Calculated properties

Formula  Symmetry  Theory  Heat of formation [eV/atom]  experimental value
rubidium tetrafluoroborate  P-43m, cubic  r2SCAN meta-GGA  -3.24  RbBF4 (Pnma): formation enthalpy -1880 kJ/mol (298.15 K, National Bureau of Standards critical evaluation of thermochemical measurements)
TiV2C  I4/mmm  r²SCAN+rVV10  -0.50  -